Calculated properties

rev-vdW-DF2 predicts that alpha-carbon monoxide has a stiffness matrix element C11 of 2.57 GPa, a stiffness matrix element C12 of 3.89 GPa and a stiffness matrix element C44 of 2.45 GPa. In experiments on it, the C11 is 2.41 GPa (α, 61 K, ultrasonic) and the C12 is 1.44 GPa (α, 61 K, ultrasonic).

r2SCAN meta-GGA gives cesium iron zirconium fluoride (Cs₂Fe₃ZrF₁₂) [C2/m] a magnetization M of 0.2 Bohr magnetons per atom.

PET-OMat-S (machine-learned potential) gives intermetallic MoCo₃ [P6̄m2] a volume per atom of 12 Å^3/atom. In experiments on MoCo3 (P63/mmc), the volume is 11.69 Å³/atom (diffraction).

PBE0-1/3 gives Ag₂SnSe₂Te [Cmc2₁] a volume per atom of 30 Å^3/atom.

HSE06 hybrid DFT predicts that vanadium chromium selenide (V₄CrSe₄) [I4/m] has a calculated direct band gap of 1.026 eV.

r2SCAN+rVV10 gives sodium barium tantalum oxide (NaBa₄Ta₃O₁₂) [Im3̄m] (+4.5% shear, axes [110] and [001]) an energy relative to the unstrained structure of 7.696 meV per atom and a shearing stress (τ) of 3.904 GPa.

r2SCAN meta-GGA gives Pb2CdSnTe4 [P2/m] a unit-cell parameter a of 7.781 Å, a cell length b of 4.512 Å, a lattice parameter c of 7.843 Å, a calculated density of 7.393 g cm⁻³, an average nearest-neighbor distance of 3.145 Å and a cell angle beta (conventional cell) of 109.4 °.

rMS-RPBEl gives intermetallic CaLaAg [I4mm] (using the CaLaZn cell parameters) a calculated energy gap of 0.0 eV.

DFT-LDA gives SbGaO₂Se [P4mm] (under biaxial strain of +1.5% in the (001) plane) a calculated direct band gap of 1.187 eV.

LAK predicts that titanium niobium vanadium nitride (TiNbV₂N₄) [P4/mmm] (under biaxial strain of +2% in the (110) plane) has a density of states within about 0.2 eV of the Fermi energy of 0.697 states/eV per atom.

MACE-MPA-0 (machine-learned potential) predicts that RuPd₃GeSi₃ [R3] has a volume per atom of 14 Å^3/atom.

MACE-MPA-0 (machine-learned potential) gives Ta6W5Mo [Immm] a lowest zone-center optical phonon frequency (negative if imaginary) of 112.2 cm-1.

DFT (PBEsol) gives lithium tantalum niobium oxide (Li₄Ta₃NbO₁₂) [Im3̄m] (remark: doubtful) a directionally averaged hole effective mass (harmonic mean) of 1.626 m_e.

PBE0@PBE gives Mg₂GeSiO₆ [Cc] (uniaxial strain ε = -2.4% along [001]) a calculated direct band gap of 6.316 eV.

PET-OMat-S (machine-learned potential) predicts that intermetallic Cr₃Ru [Cmcm] has a lowest zone-center optical phonon frequency (negative if imaginary) of 48.43 cm-1.

DFT (PBEsol) predicts that 18R-zinc sulfide has a heat of formation of -0.8 eV atom⁻¹. When ZnS (phase not stated) is measured, the formation enthalpy is -205.98 kJ/mol (298.15 K).